Simulation summary

DFT-LDA run on ordered PdGe0.25Si0.75 [#6] finished: mean distance from the Pd site to its 10 nearest neighbours = 2.650 Å
rev-vdW-DF2 run on HfMo2Se6 [#164] finished: density = 7.279 g/cm³, mean distance to the nearest neighbour = 2.594 Å, lattice constant a = 3.471 Å, lattice constant c = 18.45 Å, mean distance from the Mo site to its 6 nearest neighbours = 2.577 Å
r²SCAN run on rock-salt HfC [Fm-3m] (remark: without LO-TO splitting) finished: highest zone-center phonon = 420 cm⁻¹
GW (G0W0@PBE) run on ordered Al0.5Ga0.5N [#166] finished: calculated band gap = 3.38 eV
AM05 run on Nb2Se5 [#139] finished: volume = 39.5 Å³ per atom
GGA-PBE run on Pb4Ta2O9 [#164] finished: hole mass (harmonic mean over directions) = 1.512 m_e
HSE06@PBE run on GeO2 [C2/c] finished: calculated smallest direct gap = 5.544 eV; vs lab value: GeO2 (rutile, P42/mnm): band gap 4.6 eV
HSEsol run on Pb2HfTiO6 [#123] finished: calculated smallest direct gap = 2.853 eV
GGA-PBEsol run on Ba2ZrTiO6 [P4/mmm], +0.75% uniaxial strain along [110] finished: volume = 13.7 Å³ per atom
GGA-PBE run on YPb2TaO6 [Amm2] (remark: without LO-TO splitting) finished: highest zone-center phonon = 768 cm⁻¹
DFT-LDA run on MgS [#186] finished: hole mass (harmonic mean over directions) = 0.662 m_e
rev-vdW-DF2 run on α-MoTe2, pressurized to 1 GPa finished: bulk modulus = 49 GPa; vs lab value: MoTe2 (P63/mmc): bulk modulus 39.4 GPa (by x-ray diffraction under pressure, on a powder)
DFT-LDA run on TaRe2Mo2P5 [Amm2], at 7.5 GPa finished: volume = 13.7 Å³ per atom
GGA-PBEsol run on Co2Ni2SnGe [#156] finished: volume = 12.3 Å³ per atom
GGA-PBEsol run on Ge3N2P2 [P21/m] finished: lattice constant a = 8.024 Å, lattice constant b = 3.592 Å, lattice constant c = 8.983 Å, density = 4.369 g/cm³, mean distance to the nearest neighbour = 1.995 Å, β of the conventional cell = 115.3 °
GGA-PBE run on YZn [Pm-3m], on the lattice of YCu finished: density of states within about 0.2 eV of the Fermi level = 1.169 states/eV per atom, mean Fermi velocity = 2.799 10⁵ m/s, shear modulus (Hill average) = 36.83 GPa, Young's modulus (Hill average) = 96.02 GPa, elastic constant C11 = 111.2 GPa, elastic constant C12 = 66.54 GPa; vs lab value: unstrained YZn (Pm-3m): C11 94 GPa, C12 46.5 GPa (single crystal, single-crystal measurement)
PBE+D3 run on CdPbO2, freestanding sheet, in-plane ε_xx = ε_yy = +2% finished: hole mass (harmonic mean over directions) = 0.583 m_e, energy relative to the unstrained cell = 6.243 meV/atom, mean in-plane stress, positive in tension = 1.081 N/m
GGA-PBEsol run on ZrWC2 [P-6m2], +2.4% uniaxial strain along [1-100] finished: volume = 11.7 Å³ per atom
GGA-PBE run on 3C-SiC [#216] finished: lattice constant a = 4.386 Å, density = 3.156 g/cm³, mean distance to the nearest neighbour = 1.899 Å, shortest distance from Si to its first shell of neighbours = 1.899 Å, longest distance from Si to its first shell of neighbours = 1.899 Å; vs lab value: a = 4.36 Å (β (cubic)), density 3.21 g/cm³ (β, cubic, theoretical)
r²SCAN run on Fe7PbO12 [#12] finished: largest spin moment on one atom = 4.040 μB
SevenNet-l3i5 (machine-learned potential) run on ordered TiS1.4Se0.6 [#156] (remark: doubtful: it includes the strain energy of another functional's geometry) finished: formation energy = -1.22 eV per atom
SevenNet-l3i5 (machine-learned potential) run on TaVTe2 [#166] (remark: doubtful: it relaxed to a cell whose proportions differ from the given one's by over 8%) finished: elastic constant C44 = 18.94 GPa, Poisson's ratio (Hill average) = 0.414, longitudinal speed of sound in a polycrystal = 3.687 km/s, transverse speed of sound in a polycrystal = 1.415 km/s, elastic Debye temperature = 169.0 K
MACE-MPA-0 (machine-learned potential) run on ordered TlCl0.5I0.5 [#38], under uniaxial strain of -1.5% in the [100] direction (remark: without LO-TO splitting) finished: highest zone-center phonon = 118 cm⁻¹
SevenNet-0 (machine-learned potential) run on InAlO3 [#221] finished: bulk modulus = 188 GPa
GGA-PBEsol run on Hf2V3N5 [#166], under biaxial strain of +1.6% in the (0001) plane finished: volume = 9.8 Å³ per atom
GGA-PBEsol run on YSc2AlN4 [#139] (remark: without LO-TO splitting) finished: highest zone-center phonon = 539 cm⁻¹
r²SCAN run on PdSb2 [#15], under biaxial strain of -2.4% in the (001) plane finished: energy relative to the unstrained cell = 11.03 meV/atom, mean in-plane stress, positive in tension = -2.864 GPa
GGA-PBEsol run on ZrMoN2 [#187] finished: lattice constant a = 2.980 Å, lattice constant c = 5.571 Å, density = 8.337 g/cm³, mean distance to the nearest neighbour = 2.179 Å, shortest distance from Mo to its first shell of neighbours = 2.142 Å, longest distance from Mo to its first shell of neighbours = 2.142 Å
EAM (force field) run on Ti2TaCo6Al3 [#25] finished: shear modulus (Hill average) = 45.68 GPa, Young's modulus (Hill average) = 124.0 GPa
r²SCAN run on L12 ScAl3 [Pm-3m] finished: elastic constant C44 = 80.45 GPa, Poisson's ratio (Hill average) = 0.175, longitudinal speed of sound in a polycrystal = 8.043 km/s, transverse speed of sound in a polycrystal = 5.047 km/s, elastic Debye temperature = 643.0 K; vs lab value: Poisson's ratio 0.201
HSE run on ordered Sc0.5Ga0.5N [#123] finished: calculated smallest direct gap = 1.516 eV
HSE06@PBE run on Mg2SnSiN4 [#40] finished: calculated band gap = 2.17 eV